First-principles data

crystal & symmetry & system & method & remark & result & experiment \\
\hline
YSn$_2$S$_3$Cl & Cm & - & r2SCAN+rVV10 & - & ΔE$_f$ -1.32 eV atom⁻¹ & - \\
KFeCrV2O8(OH) & P21/m & - & r2SCAN & the magnetic order is undecided & maximum local moment m$_{max}$ 3.87 Bohr magnetons; magnetization 0.12 T; E(lowest non-FM order) − E(FM) -24 meV per magnetic atom & - \\
Sc$_2$Co$_3$Si & P6$_3$/mmc & (11$\bar{2}$2) surface, treated as non-magnetic & PBEsol & - & work function 3.95 eV & - \\
TiNbVIn & F-43m & double counting: fixed, bands: r2scan, kelvin: 600 & r2SCAN+DMFT at 600 K with a fixed double counting, paramagnetic & - & charge gap of the paramagnetic DMFT solution 0.0 eV; mass renormalisation factor within DMFT 1.34; coefficient of the T-linear electronic heat capacity per formula unit in DMFT 12.5 mJ/(mol K²); largest dynamically screened local magnetic moment along a single axis in the paramagnetic phase (DMFT) 0.48 Bohr magnetons; largest unscreened (instantaneous) local moment along one axis within DMFT 2.00 Bohr magnetons & - \\
YCuS$_2$ & P3m1 & - & r2SCAN & - & shear modulus 37 GPa; elastic modulus 97 GPa & - \\
Be$_4$P$_2$S & I$\bar{4}$m2 & - & r2SCAN+rVV10 & - & ΔE$_f$ -0.58 eV atom⁻¹ & - \\
CaRu$_2$Se$_5$ & P2$_1$ & - & r2SCAN & - & mean atomic volume 20.2 Å³ per atom & - \\
Cs$_4$SiTe$_4$ & P$\bar{4}$3m & - & r2SCAN+rVV10 & - & mean atomic volume 46.0 Å³ per atom & Cs4SiTe4 (P-43n): volume 47.64 Å³/atom (293 K, diffraction) \\
K$_2$MoO$_3$(O$_2$) & P1 & treated as non-magnetic & r2SCAN+rVV10 & - & ΔE$_f$ -1.93 eV atom⁻¹ & - \\
ZnSbCl$_7$ & C2 & - & r2SCAN+rVV10 & - & density ρ 3.07 g/cm3; energy above the lowest-energy combination of other phases 9 meV atom⁻¹; atomisation energy per atom 2.59 eV atom⁻¹ & - \\
InAlO & Pm & - & r2SCAN & - & mean atomic volume 15.9 Å³ per atom & - \\
YRhZn & Pnma & - & r2SCAN & - & mean atomic volume 18.7 Å³ per atom & - \\
Rb$_3$Ag$_4$F$_{12}$ & Im$\bar{3}$m & - & r2SCAN & - & mean atomic volume 16.6 Å³ per atom & - \\
Ru3O4 & P21/c & - & r2SCAN & - & maximum local moment m$_{max}$ 0.74 Bohr magnetons; magnetization 0.00 T; magnitude of the spin polarisation P at the Fermi energy 0.00 %; E(lowest non-FM order) − E(FM) -24 meV per magnetic atom & - \\
Y2BiCl & P63/mmc & - & r2SCAN & - & density ρ 6.61 g/cm3; energy above the lowest-energy combination of other phases 275 meV atom⁻¹; atomisation energy per atom 4.16 eV atom⁻¹; DOS(E$_F$) 0.36 per eV per atom & - \\
AgCo(SeO$_3$)$_2$ & P2$_1$/c & - & HSE06 & - & ΔE$_f$ -0.77 eV atom⁻¹ & - \\
Th$_2$NiP$_2$ & P6$_3$/mmc & (10$\bar{1}$2) surface, treated as non-magnetic & r2SCAN & - & E$_{surf}$ 1.48 J m-2 & - \\
ordered ReBr$_{0.5}$Cl$_{3.5}$ & P2/c & - & r2SCAN+rVV10 & - & bulk elastic modulus 18 GPa & - \\
Ca$_2$FeRh$_4$B$_4$ & Fmmm & - & r2SCAN & - & shear modulus 92 GPa; elastic modulus 231 GPa & - \\
Y$_2$Zn$_2$Se$_5$ & C2/m & - & r2SCAN+rVV10 & - & mean atomic volume 26.1 Å³ per atom & - \\
K$_3$AlTa$_4$Si$_2$O$_{17}$ & C2/m & - & r2SCAN & - & mean atomic volume 11.1 Å³ per atom & - \\
Mo3Ge2 & I4/m & - & r2SCAN & - & density ρ 9.53 g/cm3; energy above the lowest-energy combination of other phases 117 meV atom⁻¹; atomisation energy per atom 4.96 eV atom⁻¹; DOS(E$_F$) 0.59 per eV per atom & - \\
Ga$_4$Bi$_3$As & P$\bar{4}$3m & - & G0W0@HSE06 with spin-orbit coupling & - & signed inversion gap at the G0W0 level (negative when bands are inverted) -1.17 eV; energy margin of the class assignment at the G0W0 level 1.17 eV; lasting inversion energy E$_{inv}$ at the G_0W_0 level 0.00 eV & - \\
CuO & R-3c & - & r2SCAN+U & - & mean atomic volume 12.9 Å³ per atom & CuO (C2/c): volume 10.13 Å³/atom (diffraction) \\